DFT results

## Lu16V15O60(AsO4) in I-4m2
r2SCAN results
net spin moment: 0.00 μB per atom

## BeZnSi2N4 in Pc
DD-r2SCANH with spin-orbit coupling results
excess of the smallest direct bandgap over the fundamental bandgap at the DD-r2SCANH level: 0.08 eV

## In4As3P in Pmm2, C interstitial defect (C_{i})
r2SCAN+rVV10 results
effective volume of one added carbon atom: 17.8 Å^3
change in total cell magnetisation on addition of one carbon atom: 1.96 μB

## double perovskite ScCa2SbO6
DD-RSH-CAM with spin-orbit coupling results
theoretical E_gap: 7.55 eV

## terbium selenide (Tb5Se6) in C2/m, (101) surface plane
r2SCAN+rVV10 results
E_surf: 0.73 J/m^2

## bismuth scandium oxide (BiScO4) in Cmmm
r2SCAN results
theoretical min. direct gap: 0.71 eV

## titanium vanadium nitride (TiV2N) in P4/nmm
r2SCAN results
K0: 200 GPa

## GdMg intermetallic in P4/mmm
r2SCAN results
maximum local magnetic moment: 7.53 μB
volume magnetization μ0M: 0.00 T
unsigned degree of spin polarisation at EF: 0.00 %
energy gain of the FM state over the most stable alternative spin configuration: -11 meV per magnetic atom
lab value: GdMg (Pm-3m): net moment = 2.5 μB/atom (roughly, the net moment of a canted state, at a low temperature, by magnetisation measurements)

## Ag5Hg4P8Cl5 in C2/m
r2SCAN results
mean atomic volume: 22.2 Å3/atom

## sodium technetium nitride (Na3TcN3) in P21/c
an optimally tuned hybrid (PBE-based, with a spin-orbit correction) results
theoretical Eg^dir − Eg (optimally tuned hybrid): 0.18 eV

## CsNi2In9 in P6/mmm
r2SCAN+rVV10 results
formation energy from the elements: -0.21 eV/atom

## LaAsO3 in P21/m, (11-1) surface
G₀W₀@r2SCAN, with the vacuum from r2SCAN results
E_vac − E_CBM (G0W0, most stable face): 1.79 eV
ionisation energy of the most stable surface (G₀W₀): 6.66 eV